Simulation summary

* MgAl2TiO6 in R3, -2.4% [0001] uniaxial strain: MACE-MPA-0 (machine-learned potential) ΔE vs. the undeformed cell 4.761 meV per atom, axial stress under uniaxial loading (tensile positive) -6.564 GPa
* wurtzite cadmium selenide in P63mc, ε_biax = -1.5% in the (11-20) plane, all other strains zero: HSE06 calculated Eg 1.64 eV [experiment: unstrained CdSe (hexagonal, P63mc): band gap = 1.8 eV]
* Ba3Lu4O9 in R3, +1.5% [1-100] uniaxial strain: DD-r²SCANH calculated minimum direct band gap 6.020 eV [experiment: unstrained Ba3Lu4O9 (R3): band gap = 5.64 eV (powder, diffuse reflectance)]
* Pb3SnS2Se2 in R-3m: MACE-MPA-0 (machine-learned potential) single-crystal elastic constant C44 33.80 GPa, Poisson's ratio (Voigt–Reuss–Hill average) 0.294, longitudinal sound speed in the polycrystalline material 3.285 km/s, transverse elastic wave velocity in the polycrystal 1.773 km/s, Debye temperature from elastic wave velocities 193.8 K
* TiSi2C3 in P3m1, under 15 GPa: r²SCAN calculated minimum direct band gap 1.495 eV
* CsKH2O2 in P1: r²SCAN+D3(BJ) ε∞ (isotropic average) 2.530, orientationally averaged refractive index in the long-wavelength limit 1.590
* CdZn5S6 in R3m: HSE06 calculated minimum direct band gap 2.772 eV
* B2 ruthenium aluminide in Pm-3m, -3% [111] uniaxial strain: r²SCAN lattice constant a 2.967 Å, theoretical density 8.147 g/cm³, average nearest-neighbor distance ⟨dNN⟩ 2.505 Å, minimum distance from Al to its nearest neighbors 2.505 Å, distance from Al to its farthest first-shell neighbor 2.591 Å, average Poisson strain 0.724 % [experiment: unstrained RuAl (Pm-3m): a = 2.992 Å (quoted from Fleischer et al.); unstrained RuAl (B2, Pm-3m): density = 7.95 g/cm³]
* Sc2NbGaC in P4/mmm: HISS (remark: without LO-TO splitting) highest optical phonon frequency at Γ 680 cm⁻¹
* InZrTe in P4/nmm: r²SCAN+SOC calculated Eg 0.00 eV
* Ba2Ir2CoRhB4 in C222: r²SCAN+rVV10 average volume per atom 16.8 Å³/atom
* Ba2AuSb in Fm-3m: HISS+SOC (remark: without LO-TO splitting) highest optical phonon frequency at Γ 97 cm⁻¹
* L12 TiCo3 in Pm-3m: PBEsol (remark: doubtful: the run may have ended in a false, metastable or unconverged electronic or spin state) electronic density of states near the Fermi level (within about 0.2 eV) 1.331 states/eV per atom, spin polarisation near the Fermi level -42.51 %, maximum local spin moment 0.948 μ_B
* AgAu5S2F4 in C2/m: PBEsol electronic density of states near the Fermi level (within about 0.4 eV) 0.179 states/eV per atom, highest zone-center phonon frequency of the computed cell 349.8 cm⁻¹
* η-AuSn4 in Ccce: r²SCAN average volume per atom 25.5 Å³/atom [experiment: AuSn4 (Aea2): volume = 24.84 Å³/atom (diffraction)]
* Li3Ta2BiO9 in P-3m1: optB88-vdW (remark: doubtful: it includes the strain energy of another functional's geometry) formation enthalpy -2.26 eV/atom